## CGeSi4 (space group Imm2, #44), uniaxially strained by +3% along [100]
SevenNet-l3i5 (machine-learned potential) results
remark: doubtful: it relaxed to a cell whose proportions differ from the given one's by over 8%
volume: 17.4 Å³ per atom

## CoAgCu (space group P3m1, #156), ε_biax = -4.5% in the (0001) plane
PBEsol results
volume: 12.2 Å³ per atom

## Li5Fe2V5O12 (space group C2, #5)
PBE+U results
volume: 9.5 Å³ per atom

## GeC (space group P-6m2, #187)
GFN1-xTB (tight binding) results
volume: 11.3 Å³ per atom

## LuGaSn (space group Imma, #74)
MACE-MPA-0 (machine-learned potential) results
volume: 23.6 Å³ per atom

## CoPdNi (space group P3m1, #156)
MACE-MPA-0 (machine-learned potential) results
volume: 12.7 Å³ per atom

## AuZn3 (space group P-6m2, #187)
MACE-MPA-0 (machine-learned potential) results
volume: 15.9 Å³ per atom
observed: AuZn3 (Pm-3n): volume 15.43 Å³/atom (diffraction)

## In2AlPSb2 (space group Cm, #8)
SevenNet-0 (machine-learned potential) results
volume: 30.9 Å³ per atom

## LiMnNBr (space group P-6m2, #187), under 4 GPa
PBE+D3(BJ) results
volume: 11.9 Å³ per atom

## Li2SrGeS4 (space group I-42m, #121), ε_biax = +0.8% in the (001) plane
PET-MAD-S 1.6 (machine-learned potential) results
volume: 21.2 Å³ per atom
observed: unstrained Li2SrGeS4 (I-42m): volume 20.73 Å³/atom (293 K, diffraction)

## face-centered cubic Pt
optB86b-vdW results
volume: 15.4 Å³ per atom
observed: volume 15.08 Å³/atom (diffraction)

## Cu2CoSnS4 (space group Fmm2, #42), ε_biax = +2% in the (001) plane
PBEsol results
volume: 18.8 Å³ per atom
observed: unstrained Cu2CoSnS4 (I-42m): volume 19.63 Å³/atom (diffraction)

## ordered Zn0.5Cd0.5S0.5Se0.5 (space group R3m, #160)
LDA results
volume: 22.6 Å³ per atom

## MnFeTi2O6 (space group R3), at 3 GPa
SevenNet-l3i5 (machine-learned potential) results
volume: 10.8 Å³ per atom

## TiBi2AlO6 (space group R3, #146)
MACE-MPA-0 (machine-learned potential) results
volume: 12.1 Å³ per atom

## Ti3PtSi4 (space group Pm, #6), uniaxially strained by -4.5% along [001]
r²SCAN results
volume: 14.5 Å³ per atom

## TiWO5 (space group Pmn2_1, #31), ε_biax = +0.5% in the (001) plane
PBE results
volume: 13.6 Å³ per atom

## Rb4CuNiF8 (space group I4/mcm, #140)
PBE+U results
volume: 17.5 Å³ per atom

## ordered Ba0.5Sr0.5ZrO3 (space group Pmm2, #25)
PBE results
volume: 14.9 Å³ per atom

## InAl5P6 (space group P3m1)
GFN1-xTB (tight binding) results
volume: 22.3 Å³ per atom

## SnWTe4 (space group P-6m2, #187), ε_biax = +1.5% in the (0001) plane
rev-vdW-DF2 results
volume: 29.0 Å³ per atom

## ordered Si0.5Ge0.5O2 (space group Pnc2, #30)
PBEsol results
volume: 8.4 Å³ per atom

## ordered In0.6Al0.4P (space group I-4m2, #119), ε_biax = -2% in the (001) plane
PBEsol results
volume: 22.9 Å³ per atom

## pyrochlore SbAgO3
LDA results
volume: 13.3 Å³ per atom
observed: volume 13.44 Å³/atom (298 K, diffraction)

## MnCoNi6 (space group Pmm2), -1% uniaxial strain along [010]
MEAM (force field) results
volume: 11.1 Å³ per atom

## Sn4ZnS5 (space group I4/mmm, #139)
r²SCAN results
volume: 24.8 Å³ per atom

## Sr2NiMoO6 (space group Fm-3m, #225)
PBEsol results
volume: 11.9 Å³ per atom
observed: Sr2NiMoO6 (I4/m): volume 12.16 Å³/atom (diffraction)

## ordered Pd3Ga0.5Al0.5 (space group P4/mmm, #123), under 1.5 GPa
MACE-MPA-0 (machine-learned potential) results
volume: 15.0 Å³ per atom

## AgCu4Al5 (space group C2/m), +3.6% uniaxial strain along [010]
PBE results
volume: 15.1 Å³ per atom

## HfOS (space group P2_13, #198)
PBEsol results
volume: 15.1 Å³ per atom

## Ga2AlP2N (space group P3m1, #156), ε_biax = -1% in the (11-20) plane
PBEsol results
volume: 16.9 Å³ per atom

## K3TaBi2O9 (space group P4/mmm, #123)
r²SCAN results
volume: 13.9 Å³ per atom